DFT results

Ba₂N₂S [C2/c] by r2SCAN+rVV10 → electron effective mass me* along the b direction 0.75 m₀, me* at 14° from [101] 0.90 m₀, me* at 23° from [10−1] 1.2 m₀
La3Cu4Al2 [C2/m] by DFT (r2SCAN) → B0 69 GPa
BaNbO₂(AsO₄) [P2₁/c] by DFT (r2SCAN) → formation energy from the elements -2.53 eV atom⁻¹
neptunium diantimonide [Cmce] by r2SCAN+rVV10 → computed E_gap 0.00 eV
Ni₅GaAl₂ [I4/mmm] by DFT (r2SCAN) → formation energy from the elements -0.45 eV atom⁻¹
Ba₄Hg₃Tl [I4/mmm] by DFT (r2SCAN) → R at λ = 450 nm 68 %, R at λ = 550 nm 65 %, R at λ = 633 nm 65 %, R at λ = 650 nm 65 %
orthorhombic CuTa2O6 [Pmmm] by r2SCAN+U → nearest-neighbour bond length d(Ta–O) 1.91 Å, nearest-neighbour bond length d(Cu–O) 1.96 Å
AuIn [Pnma] by DFT (r2SCAN) → hyperbolic bandwidth 0.00 eV, mean imaginary part of the interband dielectric function from 800 to 2500 nm 58
Gd₂LuSbO₇ [Imma], recoil-free γ-ray resonance absorption by gadolinium-155 by DFT (r2SCAN) → average Mössbauer isomer shift (IS) referenced to a source in a matrix of SmPd₃ 0.60 mm/s
Ag₃V₄O₁₂ [P1] by DFT (r2SCAN) → E above hull 31 meV atom⁻¹, energy of cohesion 5.12 eV atom⁻¹, theoretical density 4.91 g/cc
CsCe₂CuTeSe₃ [Cmcm] by r2SCAN+rVV10 → formation energy from the elements -1.69 eV atom⁻¹
RbBeScSe₃ [Cmcm] by r2SCAN+rVV10 shifted to the HSE06 gap → computed absorption threshold measured from the band-gap energy 0.09 eV, direct-transition absorption onset at α = 10 × 10⁴ cm⁻¹ 3.12 eV, direct absorption coefficient at 589 nm 0.00 per μm, ideal solar cell efficiency η (thickness L = 0.5 μm, direct absorption) 10.3 %
Tb2Ti3Si4 [P41212] by DFT (r2SCAN) → imaginary part of the interband dielectric function at 0.5 eV 67, imaginary part of the interband dielectric function at 0.75 eV 42, imaginary part of the interband dielectric function at 1 eV 25, imaginary part of the interband dielectric function at 1.25 eV 18, imaginary part of the interband dielectric function at 1.5 eV 19, imaginary part of the interband dielectric function at 2 eV 17
Fe₂RhPt₄Cu [P4mm] by hybrid DFT (HSE06) → computed E_gap 0.00 eV
Ba₂BiScO₅ [Cmc2₁] by r2SCAN shifted to the HSE06 gap → direct-transition absorption onset at α = 1 × 10⁴ cm⁻¹ 3.51 eV, computed absorption threshold measured from the band-gap energy 0.44 eV, direct-transition absorption onset at α = 10 × 10⁴ cm⁻¹ 4.48 eV, direct absorption coefficient at 589 nm 0.00 per μm, ideal solar cell efficiency η (thickness L = 0.5 μm, direct absorption) 1.1 %
La₄Zr₃O₁₂ [P1] by DFT (r2SCAN) → DOS effective mass md* of the conduction band 2.8 m₀, 300 K effective density of conduction-band states NC 1.2e+20 per cm³, gap to the next-higher conduction band 0.25 eV, hole eff. mass 8.4 m₀, hole density-of-states effective mass 11 m₀, effective DOS Nv (T = 300 K) 9.5e+20 per cm³
C12H10Cd2N16 [P-1] by r2SCAN+rVV10 shifted to the HSE06 gap → long-wavelength index of refraction 1.97, high-frequency dielectric constant 3.90, n at 589 nm 2.12, long-wavelength refractive-index anisotropy 0.625, birefringence value (Δn) at λ = 589 nm 0.803, direct-transition absorption onset at α = 1 × 10⁴ cm⁻¹ 2.61 eV
YTi₂Rh₄Al [R-3m] by DFT (r2SCAN) → λ at the reflectance dip 440 nm, reflectivity at the dip 43 %
C9H11NO4S [P21] by r2SCAN+rVV10 shifted to the HSE06 gap → long-wavelength index of refraction 1.70, high-frequency dielectric constant 2.87, n at 589 nm 1.73, long-wavelength refractive-index anisotropy 0.105, birefringence value (Δn) at λ = 589 nm 0.114, Abbe value 31
LaCoF₅ [C2/c] by r2SCAN+U → electron effective mass me* along the a direction 48 m₀
Mg₄In₁₀Ga [I4/m] by DFT (r2SCAN) → product of resistivity and electron mean free path along the least favourable axis 19.6 ×10⁻¹⁶ Ω m²
ScMgInSn [Pmmm] by DFT (r2SCAN) → Drude plasma energy ħΩ_p 5.56 eV, rms electron group velocity at EF 7.50 ×10⁵ m/s, ρλ 12.6 ×10⁻¹⁶ Ω m², min. plasma freq. 5.42 eV, largest principal value of ωp 5.71 eV, ρλ product along the best axis 11.9 ×10⁻¹⁶ Ω m²
KNaCuF6 [P312] by DFT (r2SCAN) → ⟨q_Bader⟩(K) 0.93 e, ⟨q_Bader⟩(Na) 0.91 e, ⟨q_Bader⟩(Cu) 1.84 e, ⟨q_Bader⟩(F) -0.61 e
Zn4B6O12Se [I-43m] by DFT (r2SCAN) → V/N 9.8 Å^3/atom [measured: volume = 9.86 Å³/atom (240 K, diffraction)]
TiTa₁₄Ru [Cmmm] by DFT (r2SCAN) → computed E_gap 0.00 eV
LaIrIn [C2/m] by DFT (r2SCAN) → PDOS(EF) of lanthanum 5d orbitals per eV per atom of La 0.31, PDOS(EF) of lanthanum 4f orbitals per eV per atom of La 0.055, PDOS(EF) of iridium 5d orbitals per eV per atom of Ir 0.37, PDOS(EF) of indium 5s orbitals per eV per atom of In 0.032, PDOS(EF) of indium 5p orbitals per eV per atom of In 0.38
Ti₂NbIn [P4/mmm] by DFT (r2SCAN) → abs(CQ) for Nb 73.4 MHz, highest Nb NQR frequency 12.2 MHz, indium electric field gradient (Vzz) -10.1 ×10²¹ V/m², electric field gradient asymmetry η at the indium nucleus 0.00, abs(CQ) for In 188 MHz, highest In NQR frequency 31.3 MHz
SrMg₂SnGe [I4mm] by DFT (r2SCAN) → product of resistivity and electron mean free path along the least favourable axis 38.9 ×10⁻¹⁶ Ω m²
CoPa₂ZrS₅ [Cmc2₁] by DFT (r2SCAN) → formation energy from the elements -1.64 eV atom⁻¹
GdAu₂Zn₃ [P6/mmm] by DFT (r2SCAN) → computed E_gap 0.00 eV
dimolybdenum nitride [I4₁/amd] by DFT (r2SCAN) → mean imaginary part of the interband dielectric function from 800 to 2500 nm 42
BaCaF₄ [I4₁/amd] by DFT (r2SCAN) → computed Eg^dir 7.58 eV